| formula | space group | expt. | functional | result |
|---|---|---|---|---|
| NASICON-type Na4Zr2Ge3O12 | - | - | DFT-HSE06 | calculated min. direct gap 5.59 eV; calculated band gap with SOC 5.59 eV |
| UO3 | P212121, No. 19 | UO3 (P21): band gap 2.17 eV (experimental value quoted from Idriss); UO3 (Pm-3m): band gap 2.17 eV (experimental value quoted from Idriss) | DFT-HSE06 | calculated min. direct gap 3.81 eV; calculated band gap with SOC 3.33 eV; calculated lowest direct bandgap including spin-orbit interaction 3.33 eV |
| AgCdTeBr | R3m | - | r²SCAN+rVV10 | calculated min. direct gap 1.17 eV; calculated band gap with SOC 0.93 eV |
| Rb3CaPu2S6 | C2/m | - | DFT-HSE06 | calculated min. direct gap 0.30 eV |